DFT results

At the r2SCAN level, ZnSnSb₂ (I4̄2d) shows an average volume per atom of 32 Å3/atom. According to PBE, LiH (Fm-3m) has a calculated bandgap energy of 3.0 eV. According to r2SCAN, the (010) surface of HfTiO4 (P21/c) (9.5 Å film) has a calculated minimum vertical band gap of 3.319 eV. At the PBEsol level, HfGeO4 (C2/m) shows an average distance from Hf to its 6 nearest neighbors of 2.082 Å. At the r2SCAN level, K₂Ag₂TiTe₄ (P4₂/mcm) shows an average volume per atom of 33 Å3/atom. According to SevenNet-l3i5 (machine-learned potential), MgZn3Si4N8 (R-3m) has a bulk modulus of 246 GPa. At the SevenNet-l3i5 (machine-learned potential) level, a neutral Cd vacancy (site 4 of 4) in MgCd4ZnSe6 (Cm) (36-atom cell, from the pure elements) shows a defect formation energy of 2.7 eV. According to PBE+D3(BJ), MoTe2 (P21/m) has an average DOS within approximately ±0.4 eV of the Fermi level of 0.371 states/eV per atom. At the PBE level, TaMoN (100) (P4/nmm) (slab thickness = 6.2 Å) shows a surface energy per unit area of 3.0 J m⁻². At the MACE-MPA-0 (machine-learned potential) level, a neutral O vacancy (VO) in Ba₂MgReO₆ (Fm3̄m) (relative to the pure elements, supercell of 30 atoms) shows a defect formation energy of 5.0 eV. At the vdW-DF level, a two-dimensional structure of HfZrS₄ (P2₁/m) (2-layer) shows a valence band maximum below the vacuum level of 6.4 eV. According to PET-OMat-S+D3(BJ) (machine-learned potential), a Bi-on-Se substitution (BiSe) (site 1 of 4) in SnPtS₂Se₂ (P3m1) (1 of 12 replaced) has a ΔE_sub of 0.8 eV. According to PW91, a (111) surface slab of Mo (roughly 13 Å in thickness, outermost Mo sites occupied by In) has an average DOS within approximately ±0.2 eV of the Fermi level of 0.904 states/eV per atom. At the WC level, MgZnO₂ (112̄0) (R3m) (slab thickness = 6.5 Å) shows a calculated bandgap energy of 2.0 eV. In the lab, MgZnO2 (alloy, P63mc) shows a band gap of 4.5 eV (film). At the SevenNet-0 (machine-learned potential) level, a P-on-Si substitution (PSi) (site 5 of 5) in CSi₅ (P6̄m2) (1 of 30 replaced) shows a ΔE_sub of -0.7 eV. At the SevenNet-0 (machine-learned potential) level, Al₃InBP₅ (Cm) shows a polycrystalline transverse sound velocity of 3.300 km s⁻¹ and an elastic-constant Debye temperature TD of 408.6 K. At the PBEsol level, TiTaRu₂ (P4/mmm) shows a lowest zone-centre optic mode frequency (negative when imaginary) of 128.0 cm-1. At the PBE level, TaVO₅ (100) (Pmn2₁) (slab thickness = 3.8 Å) shows a conduction band minimum below the vacuum level of 4.7 eV. According to PBE, a two-dimensional structure of BiSbS₃ has a conduction band minimum below the vacuum level of 5.3 eV. According to PET-MAD-S 1.6 (machine-learned potential), InBTeF₄ (F4̄3m) has an average volume per atom of 15 Å3/atom. According to PBE, the (110) surface of B2 RuAl (Pm-3m) (10.5 Å film) (remark: doubtful: it includes the strain energy of another functional's geometry) has a surface energy per unit area of 2.2 J m⁻². According to LDA, ZrSnS₄ (110) (Imma) (slab thickness = 5.1 Å) has a valence band maximum below the vacuum level of 6.2 eV. According to PBEsol, Hf₂ReZn (110) (Fm3̄m) (slab thickness = 6.9 Å) has a surface energy per unit area of 2.1 J m⁻². According to PBEsol, MgCdZn₂O₄ (Pm) has a lattice parameter a of 5.348 Å, a lattice parameter b of 3.311 Å and a lattice parameter c of 5.793 Å. According to PBE, a sheet of HfZr2S6 has a conduction band minimum below the vacuum level of 5.2 eV. At the RPBE level, Ru₂ZnSi (110) (P4/mmm) (slab thickness = 8.2 Å) (remark: doubtful: it includes the strain energy of another functional's geometry) shows a surface energy per unit area of 1.6 J m⁻². At the PBEsol level, InGaTe₂ (R3̄m) shows an average DOS within approximately ±0.2 eV of the Fermi level of 0.455 states/eV per atom and a ⟨vF⟩ of 8.475 10⁵ m/s. According to PBE0, Hf3TiO8 (I-42m) has a calculated bandgap energy of 5.7 eV. At the rSCAN level, TiVGe₄ (110) (F222) (slab thickness = 4.3 Å) shows a work function of 4.6 eV. According to B3LYP, AlAs has a calculated largest Eg near the Fermi energy of 2.895 eV and a calculated HOMO-LUMO gap of 2.895 eV. Experimentally, it has a band gap of 2.16 eV (cubic, indirect). According to PET-OMAD-S (machine-learned potential), NbAsP (100) (C2/m) (slab thickness = 4.0 Å) has a surface energy per unit area of 2.1 J m⁻². According to PBEsol, MgSc₂Ga₂ (100) (P4/mbm) (slab thickness = 10.8 Å) has a surface energy per unit area of 1.6 J m⁻².